* CdHgTe2 [P21/c], sheet, 3 layers: GAM electron affinity (EA) 4.31 eV
* TiNiCuAl [Imm2]: r²SCAN bulk modulus B0 166 GPa
* ordered Ga₀.₄Al₀.₃In₀.₃P₀.₄Sb₀.₆ [Cm]: GGA-PBEsol mixing energy relative to Ga₂Al₃P₂Sb₃ and Ga₂In₃P₂Sb₃ in the R3m structure -0.411 meV per atom
* Sc₄Zr₂Al₂SiC [I4/mmm]: PET-OMAD-S (machine-learned potential) enthalpy of formation -0.38 eV per atom
* LaRhCuZn [R3m], (11-20) face, thickness t = 6.4 Å: HSE WF 3.44 eV
* D022 TiAl₃, Fe atom occupying a Ti lattice site (Fe(Ti)), substituted fraction x = 1/9: r²SCAN unit-cell edge length a 3.821 Å, c 8.485 Å, mean distance between the dopant and its 12 nearest neighbours 2.786 Å, ΔV/V (per-atom volumes) -1.075 %
* SrZn₂ [P6/mmm], Ga atom occupying a Zn lattice site (Ga(Zn)), substituted fraction x = 1/24: PET-OMat-S (machine-learned potential) substitution energy -0.26 eV
* Pt₃Ag₅ [P4/mmm], Cd atom occupying an Ag lattice site (Cd(Ag)) (site 2 of 3), substituted fraction x = 1/20: HSE substitution energy -0.67 eV
* TiMoNi₂Al₄ [Pmm2], W atom occupying a Mo lattice site (W(Mo)), substituted fraction x = 1/4: r²SCAN unit-cell edge length a 2.809 Å, b lattice parameter 4.343 Å, c 9.053 Å, mean distance between the dopant and its 12 nearest neighbours 2.761 Å, ΔV/V (per-atom volumes) 0.030 %
* YGeS [P4/nmm], (100) surface, 11.2 Å film: HISS+SOC computed Eg 0.00 eV
* V₅Co [Cmmm]: GGA-PBEsol Debye temperature ΘD from the average sound velocity 446.4 K
* Ca₂CuGe₂ [C2/m], Ta atom occupying a Ca lattice site (Ta(Ca)) (11-fold site), substituted fraction x = 1/12: GGA-PBEsol substitution energy 2.16 eV
* orthorhombic CaTiO₃ [Pnma], Cu atom occupying a Ca lattice site (Cu(Ca)), substituted fraction x = 1/8: HSE computed ε(lowest unoccupied) − ε(highest occupied) 3.143 eV, net μ_spin per cell 1 μ_B, maximum site-projected spin moment 0.762 μ_B
* fluorite PaO₂, (110) face, thickness t = 7.6 Å: r2SCAN-L average DOS within approximately ±0.2 eV of the Fermi level 1.267 states/eV per atom
* rutile HfO₂: GGA-PBEsol cell volume per atom 12.3 A^3/atom; vs observed: HfO2 (P21/c): volume 11.53 Å³/atom (diffraction)
* MgScIr4Ga2 [P4/mmm]: GGA-PBEsol enthalpy of formation -0.62 eV per atom
* Ru2Rh [P-3m1]: LDA average DOS within approximately ±0.2 eV of the Fermi level 1.002 states/eV per atom
* MgInBi [F-43m], neutral Bi-on-In antisite defect (Bi(In)), 24-atom supercell: HSE computed ε(lowest unoccupied) − ε(highest occupied) 0.000 eV
* CoB [Pnma], (110) face, thickness t = 6.5 Å: GGA-PBEsol valence band maximum below the vacuum level 5.24 eV
* Ge7Si3 [I-4m2], In substituting for Ge (site 3 of 4), 1 in 21: optB88-vdW computed widest gap in the density of states around EF 0.276 eV, computed ε(lowest unoccupied) − ε(highest occupied) 0.000 eV
* MoB [C2/c], Mg substituting for Mo, 1 in 14: optB86b-vdW (remark: doubtful: it includes the strain energy of another functional's geometry) substitution energy 0.99 eV
* Ga₄AlN₃P₂ [C2], (100) face, thickness t = 3.8 Å: r²SCAN electron affinity (EA) 4.74 eV
* Ag₉Cu [P4/m], (110) face, thickness t = 18.0 Å: SCAN+rVV10 computed Eg 0.00 eV
* Pt₄Zn₃Ga [I4/mmm], (100) face, thickness t = 8.0 Å: r²SCAN mean nearest-neighbour (NN) spacing 2.614 Å, height difference between the highest and lowest nuclei in the film 6.697 Å, minimum nearest-neighbour distance 2.535 Å
* Ti2Sn3S6Se4 [C2/m], sheet, 1 layer: r2SCAN+D3(BJ) cleaving energy 0.31 J m⁻²
* chalcopyrite CdGeAs2 [I-42d]: LDA computed widest gap in the density of states around EF 0.242 eV, computed ε(lowest unoccupied) − ε(highest occupied) 0.242 eV; vs observed: band gap 0.53 eV
* NbAs₂ [C2/m], Cu atom occupying an As lattice site (Cu(As)) (8-fold site), substituted fraction x = 1/24: r²SCAN unit-cell edge length a 9.374 Å, b lattice parameter 3.436 Å, c 7.796 Å, mean distance between the dopant and its 8 nearest neighbours 2.854 Å, ΔV/V (per-atom volumes) -0.211 %
* ordered Na₀.₅Li₀.₅O [P6₃/mmc], (11-20) face, thickness t = 4.9 Å: r²SCAN E_surf 0.87 J m⁻²
* NbPo₂H [R3m], sheet, N = 2 layers: HSE06+D3 computed Eg 1.26 eV
* Hg₄Mg₈Te₇SSe₄ [P3m1]: r²SCAN harmonic average of the effective mass of holes over crystal directions 0.238 m_e
* MgY₂Pt₃Ge₄ [P-4m2], neutral vacant Y site (Vac(Y)), 30-atom supercell: GGA-PBEsol average DOS within approximately ±0.4 eV of the Fermi level 0.436 states/eV per atom
* Cd5S2Se3 [Imm2], (100) surface, 8.5 Å film: Stillinger-Weber (force field) E_surf 0.83 J m⁻²